[hybrid DFT (HSE06)] Mg2GeO4 [Fddd]: mean electron mass = 0.35 electron masses
[DFT (PBEsol)] scheelite SrWO4 [I4_1/a, No. 88], +1.6% [110] uniaxial strain, lateral dimensions fixed: static permittivity = 9.6 [experiment: unstrained SrWO4 (scheelite, I41/a): static permittivity 8.1 (ceramic, microwave frequency)]
[DFT (r2SCAN)] MgLa2SiO6 [R-3, No. 148] (remark: doubtful: two programs disagree under PBEsol): mean lattice thermal conductivity at 300 K = 5.365 W/(m K), lattice thermal conductivity across the c axis at 300 K = 4.976 W/(m K), lattice thermal conductivity along the c axis at 300 K = 6.144 W/(m K), mean lattice thermal conductivity at 300 K with a single isotope of each element = 5.402 W/(m K)
[RS-DDH] LaOH [R-3m, No. 166]: calculated smallest direct gap = 5.437 eV
[BEEF-vdW] TiCu2 [P6/mmm] (remark: without LO-TO splitting): top optical phonon = 234 cm⁻¹
[DFT (r2SCAN)] CuIr3 [Cmmm, No. 65], ε_[100] = +1.2%, uniaxial (remark: without LO-TO splitting): top optical phonon = 212 cm⁻¹
[DFT (PBEsol)] Mn3HgS2Te2 [P3m1, No. 156] (remark: not the ground state): lowest optical phonon at the zone centre (negative if imaginary) = 19.31 cm⁻¹
[DFT (PBEsol)] Co8AgPd [C2/m]: density = 9.849 g/cm³, mean distance to the nearest neighbour = 2.409 Å, lattice constant a = 4.309 Å, lattice constant b = 13.04 Å, lattice constant c = 4.307 Å, β of the conventional cell = 107.1 °
[hybrid DFT (HSE06)] BaTi2Ir2 [I4/mmm, No. 139] (remark: without LO-TO splitting): top optical phonon = 302 cm⁻¹
[PBEsol+DMFT] Ca2CuO4 [I4/mmm, No. 139]: largest lasting moment of a d shell in the paramagnet = 0.032 μB, largest instantaneous moment of a d shell = 0.944 μB, mass enhancement of the quasiparticles = 1.097
[DFT (r2SCAN)] CaB2SiO6 [R-3, No. 148]: lowest optical phonon at the zone centre (negative if imaginary) = 199.1 cm⁻¹, mean lattice thermal conductivity at 300 K = 16.06 W/(m K), lattice thermal conductivity across the c axis at 300 K = 19.27 W/(m K), lattice thermal conductivity along the c axis at 300 K = 9.641 W/(m K), mean lattice thermal conductivity at 300 K with a single isotope of each element = 16.31 W/(m K)
[HSE06+D3(BJ)] BaSrCu4O4 [I-4m2]: calculated band gap = 2.88 eV
[GAM] NiCuPb2 [P-3m1, No. 164]: density of states within about 0.2 eV of the Fermi level = 0.646 states/eV per atom, mean Fermi velocity = 6.440 10⁵ m/s
[DFT (r2SCAN)] MoCo2 [Immm, No. 71], ε_biax = +1% in the (001) plane: lowest optical phonon at the zone centre (negative if imaginary) = 150.8 cm⁻¹
[hybrid DFT (HSE06)] Sr2NiZnN [P4/mmm, No. 123]: volume = 21.2 Å³ per atom
[r²SCAN+D3(BJ)+SOC] ordered Cd0.75Hg0.25SbAs [R3m, No. 160], under biaxial strain of +4.5% in the (0001) plane, other dimensions fixed: density of states within about 0.4 eV of the Fermi level = 0.377 states/eV per atom, mean in-plane stress, positive in tension = 3.717 GPa
[PET-MAD-S 1.6 (machine-learned potential)] V2Ru3Ir3 [P-6m2, No. 187]: shear modulus (Hill average) = 128.0 GPa, Young's modulus (Hill average) = 328.9 GPa, elastic constant C11 = 429.4 GPa, elastic constant C12 = 162.1 GPa, elastic constant C13 = 153.2 GPa, elastic constant C33 = 501.5 GPa
[vdW-DF-cx] MnHfO3 [R-3, No. 148]: net moment = 0.00 μB per atom
[optB86b-vdW] Ti6HfNb2In3 [Cmmm, No. 65] (remark: doubtful: it includes the strain energy of another functional's geometry): energy of formation = -0.13 eV per atom
[DFT (PBEsol)] body-centered cubic Ta, ε_biax = -1% in the (111) plane: volume = 17.5 Å³ per atom [experiment: unstrained Ta (Im-3m): volume 18.06 Å³/atom (diffraction)]
[DFT (r2SCAN)] RbK2InCl4 [P2/m, No. 10], ε_biax = +1.5% in the (001) plane: longest distance from In to its first shell of neighbours = 3.246 Å, strain normal to the (001) plane = -1.880 %
[DFT (r2SCAN)] PdCuSbO [P4/nmm, No. 129], lattice parameters set to PdCuAsO values: mean distance to the nearest neighbour = 2.289 Å, mean distance from the Sb site to its 5 nearest neighbours = 2.629 Å
[DFT (PBEsol)] Pt2P3N [P2_1, No. 4]: bulk modulus = 198 GPa
[DFT (r2SCAN)] TaWAl [Fmm2, No. 42]: electron-phonon coupling constant λ = 0.329, electrons' mean free path at 300 K = 7.237 nm